Calculated properties

Calculations on double perovskite Ca2TiSiO6 (+4.5% biaxial strain in the (001) plane) with rigid-ion Morse (force field) yield a cell volume per atom of 10.9 Å3/atom. As measured, unstrained Ca2TiSiO6 (Fm-3m) has a volume of 10.17 Å³/atom (diffraction). Calculations on ZrTa5C6 in P-3m1 (+1% uniaxial strain along [11-20]) with GGA-PBEsol yield a density of states N(E) averaged over approximately E_F ± 0.4 eV of 0.298 states/eV per atom, a strain energy per atom of 1.725 meV per atom and a σ (uniaxial, tension positive) of 4.904 GPa.